When Cd incorporated on the Si sublattice (Cd_Si) in cubic BaSi₂ in P4₃32 (3.12% Cd doping) is calculated with HISS, the computed largest spacing between adjacent energy levels near the Fermi level is 0.485 eV and the computed HOMO-LUMO gap is 0.485 eV. When undoped BaSi2 (orthorhombic BaSi2 type, Pnma) is measured, the band gap is 1.3 eV (300 K, indirect).

We ran HSE on a neutral Se vacancy (V_Se) (site 2 of 3) in monoclinic Pb₄Se₅Sn in C2/m (30-atom simulation cell) and found that its computed largest spacing between adjacent energy levels near the Fermi level is 0.414 eV and its computed HOMO-LUMO gap is 0.414 eV.

When rhombohedral AsIn₇P₆ in R3m is calculated with HSE, the computed largest spacing between adjacent energy levels near the Fermi level is 1.146 eV and the computed HOMO-LUMO gap is 1.146 eV.

When P substituting for O in zircon-type LuVO4 in I41/amd (4.17% P) is calculated with r²SCAN (remark: doubtful), the computed largest spacing between adjacent energy levels near the Fermi level is 0.721 eV. As measured, undoped LuVO4 (I41/amd) has a band gap of 3.8 eV (single crystal).

When a neutral F vacancy (V_F) (next to 2 Li and 1 Mn) in monoclinic F₅Li₂Mn in C2/c (32-atom simulation cell) is calculated with DD-r2SCANH, the computed largest spacing between adjacent energy levels near the Fermi level is 5.754 eV, the computed HOMO-LUMO gap is 5.754 eV, the net μ_spin per cell is 1 Bohr magnetons and the largest on-site spin moment is 4.648 Bohr magnetons.

We ran r²SCAN on S incorporated on the P sublattice (S_P) (site 3 of 3) in tetragonal AsGa₆P₅ in P4̄m2 (1/20 substitution) and found that its computed largest spacing between adjacent energy levels near the Fermi level is 1.404 eV and its computed HOMO-LUMO gap is 0.000 eV.

We ran DFT-LDA on C incorporated on the Se sublattice (C_Se) in chalcopyrite AlCuSe₂ (12.5% C doping) and found that its computed largest spacing between adjacent energy levels near the Fermi level is 1.225 eV and its computed HOMO-LUMO gap is 0.000 eV. Experimentally, undoped AlCuSe2 (I-42d) has a band gap of 2.67 eV (295 K).

When rhombohedral CdO₆Sc₂Sn in R3 is calculated with r2SCAN+D3(BJ), the computed largest spacing between adjacent energy levels near the Fermi level is 3.374 eV and the computed HOMO-LUMO gap is 3.374 eV.

When monoclinic IO₂ in P2₁/c is calculated with HSE06+D3(BJ), the computed largest spacing between adjacent energy levels near the Fermi level is 2.571 eV and the computed HOMO-LUMO gap is 2.571 eV.

We ran HSE on monoclinic Al₂Ga₄P₃Sb₃ in Pm and found that its computed largest spacing between adjacent energy levels near the Fermi level is 0.460 eV and its computed HOMO-LUMO gap is 0.460 eV.

We ran r²SCAN on S incorporated on the As sublattice (S_As) (site 1 of 4) in tetragonal Al₂As₇B₃Ga₂ in I4̄m2 (7.14% S doping) and found that its computed largest spacing between adjacent energy levels near the Fermi level is 0.247 eV and its computed HOMO-LUMO gap is 0.000 eV.

We ran HSE on Cl substituting for S (site 7 of 7) in MgZn6S7 in R3m (1 in 21) and found that its computed largest spacing between adjacent energy levels near the Fermi level is 2.916 eV and its computed HOMO-LUMO gap is 0.000 eV.

When Br incorporated on the Te sublattice (Br_Te) in orthorhombic Cd₇S₃Se₂Te₂ in Imm2 (1/4 substitution) is calculated with HSE, the computed largest spacing between adjacent energy levels near the Fermi level is 0.850 eV and the computed HOMO-LUMO gap is 0.000 eV.

When Ge incorporated on the O sublattice (Ge_O) in zircon-type GdO₄V (1/24 substitution) is calculated with RS-DDH (remark: doubtful), the computed largest spacing between adjacent energy levels near the Fermi level is 1.945 eV.

We ran r2SCAN+rVV10 on neutral interstitial In (Inᵢ) in orthorhombic AlIn₇Sb₈ in Amm2 (32-atom simulation cell) and found that its computed largest spacing between adjacent energy levels near the Fermi level is 0.373 eV and its computed HOMO-LUMO gap is 0.000 eV.

When neutral Ar in an interstitial position (Arᵢ) in orthorhombic AuLaOS in Cmme (32-atom simulation cell) is calculated with GGA-PBEsol, the computed largest spacing between adjacent energy levels near the Fermi level is 1.081 eV and the computed HOMO-LUMO gap is 1.081 eV.

When Ru incorporated on the Mg sublattice (Ru_Mg) in cubic MgO₂ (1/8 substitution) is calculated with PBE0, the computed largest spacing between adjacent energy levels near the Fermi level is 3.186 eV, the computed HOMO-LUMO gap is 3.186 eV, the net μ_spin per cell is 2 Bohr magnetons and the largest on-site spin moment is 0.905 Bohr magnetons. Measurements on MgO2 (Pa-3) find an optical gap of 4.41 eV (nanostructure, UV-Vis absorption).

When delafossite CeKS₂ is calculated with PBEsol+SOC (remark: doubtful: the moment doesn't fit the electron count, so bands are partly filled on this k-mesh), the computed largest spacing between adjacent energy levels near the Fermi level is 2.237 eV and the computed HOMO-LUMO gap is 0.032 eV.

We ran HSE on CdZn5Se6 in C222 and found that its computed largest spacing between adjacent energy levels near the Fermi level is 2.215 eV and its computed HOMO-LUMO gap is 2.215 eV. Experiment gives CdZn5Se6 (alloy, F-43m) a band gap of 2.43 eV (295 K, free-exciton photoluminescence).

We ran HSE on Cl incorporated on the Se sublattice (Cl_Se) (next to 1 Mg and 3 Zn) in trigonal Cd₂Mg₃Se₆Zn in P3m1 (1/24 substitution) (remark: doubtful: a missing or small moment may come from starting with too little spin, or none) and found that its computed largest spacing between adjacent energy levels near the Fermi level is 1.595 eV, its computed HOMO-LUMO gap is 0.000 eV, its net μ_spin per cell is 0.000 Bohr magnetons and its largest on-site spin moment is 0.000 Bohr magnetons.

We ran SCAN on a two-dimensional crystal of GaSe and found that its computed largest spacing between adjacent energy levels near the Fermi level is 2.188 eV and its computed HOMO-LUMO gap is 2.188 eV.

When neutral Cu in an interstitial position (Cuᵢ) in rhombohedral Ag₂Br₆NaSb in R3 (30-atom simulation cell) is calculated with DD-RSH-CAM, the computed largest spacing between adjacent energy levels near the Fermi level is 2.234 eV, the computed HOMO-LUMO gap is 2.234 eV, the net μ_spin per cell is 1 Bohr magnetons and the largest on-site spin moment is 0.438 Bohr magnetons.

When Pb incorporated on the Ga sublattice (Pb_Ga) (site 1 of 2) in tetragonal Ga₂MnS₄ in I4̄ (1/10 substitution) is calculated with r²SCAN, the computed largest spacing between adjacent energy levels near the Fermi level is 1.068 eV and the computed HOMO-LUMO gap is 0.610 eV. Measurements on undoped Ga2MnS4 (I-4) find a band gap of 3.75 eV (single crystal, along c, spectroscopic ellipsometry).

When P substituting for S (next to 3 Bi) in Bi3SbS3Te3 in Cm (1 in 9) is calculated with rVV10, the computed largest spacing between adjacent energy levels near the Fermi level is 0.296 eV and the computed HOMO-LUMO gap is 0.000 eV.

When I substituting for Se (site 1 of 5) in Hf3ZrS3Se5 in P1 (1 in 10) is calculated with B3LYP, the computed largest spacing between adjacent energy levels near the Fermi level is 0.915 eV and the computed HOMO-LUMO gap is 0.000 eV.

When In6TeS2Se3 in P3m1 is calculated with HSE06+D3(BJ), the computed largest spacing between adjacent energy levels near the Fermi level is 1.088 eV and the computed HOMO-LUMO gap is 1.088 eV.

We ran HSE on Ge incorporated on the Sn sublattice (Ge_Sn) in tetragonal Cs₂SnTe₄Zn in I4̄2m (1/4 substitution) and found that its computed largest spacing between adjacent energy levels near the Fermi level is 1.610 eV and its computed HOMO-LUMO gap is 1.610 eV.

We ran GGA-PBEsol on O incorporated on the F sublattice (O_F) (site 2 of 4) in monoclinic BaF₈Fe₂ in C2 (1/24 substitution) and found that its computed largest spacing between adjacent energy levels near the Fermi level is 1.270 eV and its computed HOMO-LUMO gap is 1.270 eV.

When triclinic C₁₃Cd₁₁N₂₆Sr₂ in P1̄ (closely spaced dopants) is calculated with HISS, the computed largest spacing between adjacent energy levels near the Fermi level is 4.314 eV and the computed HOMO-LUMO gap is 4.314 eV.

When As substituting for P in Ga2PSb in I-42d (1 in 10) is calculated with HSE, the computed largest spacing between adjacent energy levels near the Fermi level is 1.548 eV and the computed HOMO-LUMO gap is 1.548 eV.

When a neutral Br vacancy (V_Br) (5-fold site) in orthorhombic Br₄Na₂Sn in Cmmm (28-atom simulation cell) is calculated with r²SCAN, the computed largest spacing between adjacent energy levels near the Fermi level is 1.529 eV and the computed HOMO-LUMO gap is 1.173 eV.

We ran DD-RSH-CAM on Bi incorporated on the Te sublattice (Bi_Te) (next to 1 Cd and 3 Zn) in orthorhombic CdTe₃Zn₂ in Cmc2₁ (1/18 substitution) and found that its computed largest spacing between adjacent energy levels near the Fermi level is 1.282 eV and its largest on-site spin moment is 0.248 Bohr magnetons.